First-principles data

According to GGA-PBEsol, a free-standing 2D crystal of Hf2ZrS5Se has a calculated bandgap energy of 0.93 eV.
At the SevenNet-l3i5 (machine-learned potential) level, HfGeO4 in P-4m2 (remark: without LO-TO splitting) shows a highest Γ-point phonon frequency of 727 1/cm.
At the MS2 level, the chromium tin oxide Cr3SnO8 in No. 47 shows a total magnetic moment per atom of 0.50 μB/atom.
According to GGA-PBE, the hafnium chromium tantalum nitride HfCr2Ta3N6 in No. 25 has a density of states N(E) averaged over approximately E_F ± 0.4 eV of 0.409 states/eV per atom, a spin polarization near the Fermi level of 7.99 % and a largest atomic spin magnetic moment of 2.375 μ_B.
When HgSe (F-43m) is measured, the bulk modulus is 51.6 GPa (zinc blende, high-pressure elastic constant measurement). At the LDA level, tiemannite (HgSe) shows a K_0 of 57 GPa.
According to PET-MAD-S 1.6 (machine-learned potential), Cd4Zn3SeTe6 in No. 160 has a volume of 31.4 Å3/atom.
Experiment gives GaAl2N3 (alloy, P63mc) a band gap of 4.87 eV (film, optical transmittance and reflectance). At the LDA level, the gallium aluminum nitride GaAl2N3 in No. 156 (+1% isotropic strain within the (0001) plane) shows a calculated bandgap energy of 2.75 eV.
According to GGA-PBEsol, the strontium calcium titanium oxide Sr2CaTi3O9 in No. 123 (remark: doubtful) has a directionally averaged hole effective mass (harmonic mean) of 1.127 m_e.
At the GGA-PBEsol level, the manganese silver zinc nitride Mn6AgZnN2 in No. 123 (uniaxially strained by +1.6% along [100]) shows a volume of 11.0 Å3/atom.
At the WC level, ordered Zr0.5Hf0.5O2 in No. 115 (remark: doubtful: it includes the strain energy of another functional's geometry) shows an E_form of -3.61 eV atom⁻¹.
At the SCAN level, ordered Ta0.5Nb0.5Ru3 in No. 123 shows a density of states N(E) averaged over approximately E_F ± 0.2 eV of 1.110 states/eV per atom.
According to PET-MAD-S 1.6 (machine-learned potential), the niobium sulfide Nb2S5 in No. 65 (remark: without LO-TO splitting) has a highest Γ-point phonon frequency of 386 1/cm.